Simulation summary

We ran HSE06 hybrid DFT on intermetallic Ni₂CuAl (I4̄m2) (remark: doubtful: it includes the strain energy of another functional's geometry) and found that its E_form is -0.30 eV/atom. In experiments on Ni2CuAl (alloy, Pm-3m), the formation enthalpy is -155.6 kJ/mol (high-temperature direct reaction calorimetry).
We ran r2SCAN+D4 on thiophosphoryl fluoride (Pmn2₁) (0.5 GPa) and found that its mean atomic volume is 17.5 A^3/atom.
When LiCa₂AsO (P4/mmm) is calculated with DFT-LDA, the CBM effective mass is 0.17 m_0.
We ran MS0 on intermetallic Pt₃Ni₂In (P4/mmm) and found that its total magnetic moment per atom is 0.45 μ_B/atom.
We ran DFT (PBEsol) on SrGeSn2O6 (Imm2) (remark: doubtful: this method may have relaxed the cell to another structure than the given one) and found that its B0 is 127 GPa.
We ran r2SCAN0 on Li2YSbSe4 (P2/m) and found that its theoretical E_gap is 2.44 eV.
We ran r2SCAN meta-GGA on intermetallic MnIr₂ (Cmmm) (+1.2% uniaxial strain parallel to [010]) and found that its mean atomic volume is 14.0 A^3/atom.
We ran HSE06 hybrid DFT on L21 MnCo₂Al ((001) biaxial strain, ε = +0.8%) (remark: doubtful) and found that its mean atomic volume is 13.5 A^3/atom.
We ran DFT (PBEsol) on NaAgPbCdCl₆ (R3) and found that its CBM effective mass is 0.95 m_0.
We ran PET-OMat-S (machine-learned potential) on Ca₂Au₂CoNiP₄ (C222) and found that its E_form is -0.52 eV/atom.
When RbK3Na2As2 (P3m1) (-3% uniaxial strain along [11-20], other dimensions held) is calculated with r2SCAN meta-GGA (remark: without LO-TO splitting), the highest optical phonon frequency at Γ is 180 cm-1.
We ran MS-B86bl on CaBiS₂Br (C2/m) and found that its E_form is -1.18 eV/atom.